Computed values

r2SCAN meta-GGA gives Lu2Co3Ni (No. 212) a computed band gap of 0.00 eV.
r²SCAN+D4 gives PtTe (R-3m) a computed band gap of 0.00 eV. Measurements on it find a band gap of 0 eV (a metal, no gap).
r2SCAN meta-GGA predicts that HfCoSn (No. 189) has a computed band gap of 0.00 eV.
r²SCAN+rVV10 gives Ba6PtTi2O11 (No. 71) a computed band gap of 1.78 eV.
r²SCAN0 gives Rb3ReO5 (No. 13) a computed band gap of 5.40 eV.
r2SCAN meta-GGA predicts that PbRe2O8 (No. 147) has a computed band gap of 4.06 eV.
HSE06 hybrid DFT gives CuAl3O2N2 (No. 164) a computed band gap of 4.02 eV.
HSE06 hybrid DFT predicts that ZnCo2Se4 (No. 156) has a computed band gap of 0.00 eV.
r2SCAN meta-GGA gives IrSi4As2 (Cm) a computed band gap of 0.00 eV.
r²SCAN+rVV10 gives CsLa2Ag3Te5 (No. 63) a computed band gap of 1.48 eV.
r2SCAN meta-GGA predicts that Li3Mo2N4 (No. 187) has a computed band gap of 0.00 eV.
LAK gives Gd2ZnAs2O (No. 166) a computed band gap of 0.89 eV.
G0W0 with spin-orbit coupling gives ZnB2Se4 (Pban) a computed band gap of 3.27 eV.
HSE06 hybrid DFT gives CoBO3 (No. 167) a computed band gap of 3.29 eV.
HSE06 hybrid DFT gives NaVMoO6 (P1) a computed band gap of 3.23 eV.
HSE06 hybrid DFT predicts that Sr2YSb3Te8 (No. 12) has a computed band gap of 1.07 eV.
DD-RSH-CAM with spin-orbit coupling predicts that AgMg2GaSe4 (No. 121) has a computed band gap of 3.14 eV.
DFT (PBEsol) predicts that TbCuGeH2 (No. 194) (remark: 4f levels left out) has a computed band gap of 0.00 eV.
evGW0 gives Mg2BeN2 (I4/mmm) a computed band gap of 3.69 eV.
HSE06 hybrid DFT predicts that Hg2CdTe2S (Cmc21) has a computed band gap of 0.66 eV.
HSE06 hybrid DFT predicts that ScTa3S6 (No. 155) has a computed band gap of 0.75 eV.
r²SCAN+rVV10 predicts that CsSrAsSe4 (No. 4) has a computed band gap of 1.51 eV.
HSE06 hybrid DFT predicts that AgScS2 (No. 166) has a computed band gap of 2.46 eV.
HSE06 hybrid DFT predicts that BeGa2GeN4 (No. 111) has a computed band gap of 3.81 eV.